cubic perovskite CrLaO3
functional: GGA-PBE
remark: not the ground state
heat of formation: -2.7 eV per atom
expt.: CrLaO3 (Pnma): formation enthalpy -1536 kJ/mol (298.15 K, from solid-state cell emf measured at 875-1175 K)

orthorhombic MoW2O9 in Cmmm, No. 65
functional: LAK
remark: doubtful: it includes the strain energy of another functional's geometry
heat of formation: -2.2 eV per atom

trigonal NiCd2MgO4 in P3m1, No. 156
functional: SevenNet-0 (machine-learned potential)
c44: 21.91 GPa
isotropic Poisson ratio (VRH): 0.396
v_L (polycrystal): 4.766 km/s
shear sound speed (polycrystalline): 1.978 km/s
elastic-constant Debye temperature T_D: 272.7 K

cubic SnSi3Ge4 in P-43m, No. 215
functional: r2SCAN+rVV10
calculated E_g (direct): 0.475 eV

trigonal GeSiO4 in P-3m1, No. 164
functional: GGA-PBE
heat of formation: -2.1 eV per atom

rock salt SrSe in Fm-3m, No. 225, at 1 GPa
functional: HSE06@PBE
calculated E_g (direct): 3.750 eV
expt.: SrSe (NaCl structure, Fm-3m) at ambient pressure: smallest direct gap 4.47 eV (2 K, at X)

CsCl-type RbBr
functional: rSCAN
heat of formation: -2.0 eV per atom
expt.: RbBr (Fm-3m): formation enthalpy -2.017 eV/atom (298 K, thermochemical table)

hexagonal Co6MoTa in P-6m2, No. 187, biaxially strained by -1.5% in the (0001) plane
functional: PET-OMat-S (machine-learned potential)
average volume per atom: 11 Å^3/atom

In2GaP3 in P3m1, +2% biaxial strain in the (0001) plane, other dimensions held
functional: GGA-PBE
calculated E_g (direct): 0.288 eV

B-Ta2O5, (010) biaxial strain, ε_∥ = +2.25%, ε_⊥ = 0
functional: GGA-PBEsol
hole effective mass (harmonic mean over directions): 2.792 m_0
strain-induced change in total energy: 11.43 meV per atom
average in-plane normal stress (+ tensile, − compressive): 7.381 GPa

NiCl2, sheet, +1.2% biaxial strain in its plane
functional: PET-OMat-S (machine-learned potential)
frequency of the lowest Γ-point optical mode (negative values denote imaginary frequencies): 155.4 cm-1

trigonal Ta2N in P-3m1, No. 164, uniaxial [0001] strain of -3.6%
functional: SevenNet-l3i5 (machine-learned potential)
average volume per atom: 13 Å^3/atom